{"formula": "Pd6CoAl2", "sg": "Fmmm", "xc": "HSE06", "remark": "not the ground state", "mean density of states in a window of roughly ±0.2 eV centred on EF [states/eV per atom]": 0.228, "spin polarization ratio near the Fermi energy [%]": 8.27, "highest spin magnetic moment among all atomic sites [μ_B]": 2.503}
{"formula": "MnAl", "sg": "No. 221", "xc": "r2SCAN", "total magnetic moment per atom [μ_B/atom]": 1.58}
{"formula": "PtPdSi2", "sg": "No. 160", "xc": "PET-OMat-S (machine-learned potential)", "V/N [Å³/atom]": 14.8}
{"formula": "LaAlO3", "sg": "No. 11", "xc": "PBEsol", "Debye temperature from elastic wave velocities [K]": 472.4}
{"formula": "CdI2-type HfS2", "case": "[0001] axis strained uniaxially by -2%", "xc": "TASK", "directional harmonic mean hole mass ⟨1/mh*⟩⁻¹ [m0]": 0.892}
{"formula": "YGaF6", "sg": "No. 225", "xc": "AM05", "incompressibility [GPa]": 89}
{"formula": "NbFeIrNi", "sg": "No. 47", "xc": "PBEsol", "mean density of states in a window of roughly ±0.2 eV centred on EF [states/eV per atom]": 0.597, "average Fermi velocity [10⁵ m/s]": 3.584, "spin polarization ratio near the Fermi energy [%]": -46.52, "highest spin magnetic moment among all atomic sites [μ_B]": 1.727, "E_MAE (easy axis > 0) [meV/atom]": 0.059, "MAE density (easy axis if positive) [MJ/m³]": 0.727}
{"formula": "Sc2FeSn4Ge2", "sg": "No. 139", "xc": "LDA", "calculated E_gap [eV]": 0.00}
{"formula": "tetragonal scheelite BiVO4", "sg": "I41/a", "case": "-3% uniaxial strain along [001], other dimensions held", "xc": "HSE06", "calculated min. direct gap [eV]": 3.363, "directional harmonic mean hole mass ⟨1/mh*⟩⁻¹ [m0]": 1.022, "energy relative to the unstrained structure [meV/atom]": 7.173, "applied uniaxial stress (σ > 0 for tension) [GPa]": -6.259}
{"formula": "cubic BaTiO3", "sg": "Pm-3m", "xc": "PBEsol", "calculated min. direct gap [eV]": 1.873, "experiment": "band gap 3.41 eV (thermal gap from high-temperature equilibrium conductivity (above 600 C), conductivity minimum vs PO2)"}
{"formula": "MgCd3Zn2S6", "sg": "No. 156", "xc": "TASK", "CBM effective mass [m0]": 0.28}
{"formula": "KMgCuO2", "sg": "No. 13", "xc": "HLE16", "remark": "doubtful", "directional harmonic mean hole mass ⟨1/mh*⟩⁻¹ [m0]": 1.458}
{"formula": "InAu2Sb", "sg": "No. 123", "case": "[100] axis strained uniaxially by +1%", "xc": "PBEsol", "mean density of states in a window of roughly ±0.2 eV centred on EF [states/eV per atom]": 0.394, "average Fermi velocity [10⁵ m/s]": 10.65}
{"formula": "ordered MnSe0.5Te0.5", "sg": "No. 59", "xc": "PBEsol", "remark": "not the ground state", "formation energy per atom [eV per atom]": -0.09}
{"formula": "SnMoS3Se", "sg": "C2/m", "xc": "SG4", "mean density of states in a window of roughly ±0.4 eV centred on EF [states/eV per atom]": 0.495}
{"formula": "CaAl2", "sg": "No. 166", "xc": "PBEsol", "remark": "doubtful", "average Fermi velocity [10⁵ m/s]": 6.542}
{"formula": "B8 AlP", "case": "biaxially strained by -1.5% in the (11-20) plane", "xc": "GFN1-xTB (tight binding)", "energy relative to the unstrained structure [meV/atom]": 3.216, "average in-plane stress (tensile positive) [GPa]": -1.987}
{"formula": "BiSb3Te6", "sg": "No. 12", "case": "C2/m chemical order, 47% hetero-pairs", "xc": "r2SCAN", "remark": "doubtful: it includes the strain energy of another functional's geometry", "relative energy vs. Imm2 ordering [meV/atom]": 5.282}
{"formula": "C2H4O2SSe", "sg": "No. 7", "case": "[010] axis strained uniaxially by -2%", "xc": "HSE06+D3", "longest O bond length in the first coordination shell [Å]": 1.432}
{"formula": "Cs2PbHfSe4", "sg": "No. 10", "xc": "PBEsol", "directional harmonic mean hole mass ⟨1/mh*⟩⁻¹ [m0]": 0.345, "Hill shear modulus [GPa]": 21.77, "Young's modulus E in the Hill approximation [GPa]": 54.72, "Voigt-Reuss-Hill Poisson ratio ν_VRH": 0.257, "vL (polycrystal) [km s⁻¹]": 3.212}
{"formula": "BaZrN2", "sg": "No. 122", "xc": "OFR2", "directional harmonic mean hole mass ⟨1/mh*⟩⁻¹ [m0]": 0.917}
{"formula": "SrZnO2", "sg": "No. 166", "case": "+2% biaxial strain in (10-10), no Poisson relaxation", "xc": "vdW-DF2", "CBM effective mass [m0]": 0.47}
{"formula": "WFe6Ir", "sg": "No. 123", "xc": "PBEsol", "total magnetic moment per atom [μ_B/atom]": 1.65}
{"formula": "MgB2SiN4", "sg": "No. 121", "xc": "r2SCAN", "remark": "doubtful", "directional harmonic mean hole mass ⟨1/mh*⟩⁻¹ [m0]": 1.739}
{"formula": "PdAg2Sn4", "sg": "C2/m", "xc": "PBEsol", "Debye temperature from elastic wave velocities [K]": 203.5}
{"formula": "Fe5CoPd2Ni2", "sg": "P4/mmm", "case": "-2% biaxial strain in the (001) plane", "xc": "HISS", "total magnetic moment per atom [μ_B/atom]": 1.96}
{"formula": "AmSb", "sg": "No. 166", "xc": "r2SCAN", "V/N [Å³/atom]": 32.6, "experiment": "AmSb (Fm-3m): volume 30.37 Å³/atom (diffraction)"}
{"formula": "Mg3Hg5S8", "sg": "R3m", "case": "at 3 GPa", "xc": "r2SCAN", "V/N [Å³/atom]": 23.6}
{"formula": "Ti6O", "sg": "No. 162", "case": "[0001] axis strained uniaxially by +2%", "xc": "r2SCAN", "mean density of states in a window of roughly ±0.2 eV centred on EF [states/eV per atom]": 0.729, "energy relative to the unstrained structure [meV/atom]": 4.830, "applied uniaxial stress (σ > 0 for tension) [GPa]": 4.815}
{"formula": "Al6Si5", "sg": "No. 167", "case": "[0001] axis strained uniaxially by +2%", "xc": "r2SCAN", "directional harmonic mean hole mass ⟨1/mh*⟩⁻¹ [m0]": 0.351, "energy relative to the unstrained structure [meV/atom]": 3.740, "applied uniaxial stress (σ > 0 for tension) [GPa]": 3.094}
{"formula": "Ta2Co3Ag2", "sg": "R3m", "xc": "EAM (force field)", "stiffness matrix element C11 [GPa]": 249.8, "stiffness matrix element C12 [GPa]": 129.8, "stiffness matrix element C13 [GPa]": 92.65, "stiffness matrix element C33 [GPa]": 259.0, "stiffness matrix element C44 [GPa]": 21.25}
{"formula": "Nb2TaVGe2", "sg": "No. 71", "case": "at the lattice parameters of Zr2TaVGe2", "xc": "HSEsol+SOC", "calculated E_gap [eV]": 0.00}